First-principles data

Within PBEsol, MnFe2CoNi8 (C2/m) (+1% uniaxial strain along [100]) is found to have a calculated energy band gap of 0.00 eV. CdCuO2 (P3m1, #156) (+0.8% uniaxial strain along [0001]) was studied in LDA, where its average DOS within approximately ±0.2 eV of the Fermi level equals 0.728 states/eV per atom and its maximum local spin moment equals 0.002 μ_B. Within RPBE, CdSbSnBr (Pmmn, #59) is found to have an average DOS within approximately ±0.2 eV of the Fermi level of 0.263 states/eV per atom. Within AM05, ordered W0.875Mo0.125 (C2/m, #12) (-1.2% biaxial strain in the (001) plane) is found to have an average DOS within approximately ±0.2 eV of the Fermi level of 0.482 states/eV per atom. Within CHGNet 0.3.0 (machine-learned potential), W5Ni (Cmmm, #65) (at 7.5 GPa) is found to have a mean atomic volume of 15.0 A^3/atom. Within revPBE, ZrTaSiGe (Pm, #6) is found to have an average DOS within approximately ±0.2 eV of the Fermi level of 0.472 states/eV per atom. Sn2CoZnS4 (P4/mmm, #123) was studied in PBEsol, where its mean atomic volume equals 23.2 A^3/atom. Within HSE06@PBE, Cs3ZnCl5 (I4/mcm) (+0.5% uniaxial strain along [100]) is found to have a calculated energy band gap of 5.85 eV. ordered Ni2Ge0.75Si0.25 (Pmm2, #25) (+0.75% uniaxial strain along [010]) was studied in r2SCAN, where its longest Ge bond length in the first coordination shell equals 2.632 Å and its average transverse strain equals -0.162 %. Measurements on Mg0.5Zn0.5O (alloy, P63mc) find a band gap of 4.5 eV (film). Within r2SCAN+D3(BJ)-ATM, ordered Mg0.5Zn0.5O (C2/m, #12) (at 2.5 GPa) is found to have a calculated lowest direct band-gap energy E_dir of 3.288 eV. CoNi2Cu (P2/m, #10) (-0.8% uniaxial strain along [010]) was studied in PBEsol, where its net spin moment equals 0.67 μB per atom. Within PBE, IrPt4Al7 (P2/m, #10) (at 8 GPa) is found to have a cell length a of 5.117 Å, a unit cell dimension b of 4.229 Å, a c-axis length of 9.397 Å, a volumetric mass density of 9.752 g/cc, a mean nearest-neighbor separation of 2.465 Å and a shortest bond length from Pt to its first coordination sphere of 2.431 Å. CrFeCo2N4 (Cm, #8) (-1.5% biaxial strain in the (001) plane, other dimensions held) was studied in LDA, where its average DOS within approximately ±0.2 eV of the Fermi level equals 0.697 states/eV per atom. Within PBE, Mn2PtNi5 (Cmmm, #65) (+2% uniaxial strain along [100]) is found to have an average DOS within approximately ±0.2 eV of the Fermi level of 1.010 states/eV per atom, a DOS spin polarization near EF of 11.13 % and a maximum local spin moment of 3.143 μ_B. GeSi14C (P3m1) was studied in PBE (remark: doubtful: it includes the strain energy of another functional's geometry), where its ΔEf equals 0.15 eV atom⁻¹. Within LDA (VWN), Zn2SnSiO6 (R3, #146) is found to have a calculated lowest direct band-gap energy E_dir of 2.542 eV. Within PBEsol, a 2D form of VSn2PtS8 (-1.6% biaxial strain in its plane) is found to have an average DOS within approximately ±0.2 eV of the Fermi level of 0.256 states/eV per atom, a DOS spin polarization near EF of 99.73 %, a maximum local spin moment of 1.179 μ_B, a total energy per atom referenced to zero strain of 5.464 meV atom⁻¹ and an average in-plane stress σ2D (+ tensile, − compressive) of -1.523 N/m. ordered InP0.5As0.5 (P-4m2, #115) (at 2 GPa) was studied in PBEsol, where its ΔV/V equals -2.937 %. Within MACE-MPA-0 (machine-learned potential), SrCaPI (Pmm2, #25) is found to have a ΔEf of -1.20 eV atom⁻¹. ErZrC2 (R-3m, #166) was studied in PBE+U, where its net spin moment equals 0.75 μB per atom. Within EAM (force field), Ni7Au (P4/mmm, #123) (-1.5% biaxial strain in the (001) plane) is found to have a total energy per atom referenced to zero strain of 3.170 meV atom⁻¹ and an average in-plane stress (σxx + σyy)/2 (tensile > 0) of -3.032 GPa. Within PBE+D3(BJ), SnCuO2 (Pm, #6) is found to have a ⟨vF⟩ of 4.272 10⁵ m/s. Within revTPSS, PtPdNi2Ge4 (Pm, #6) (+3% shear strain between [100] and [010]) is found to have an average DOS within approximately ±0.2 eV of the Fermi level of 0.347 states/eV per atom. hafnium disulfide (HfS2) (P2_1/c, #14) was studied in HSE06@PBE, where its calculated lowest direct band-gap energy E_dir equals 2.137 eV.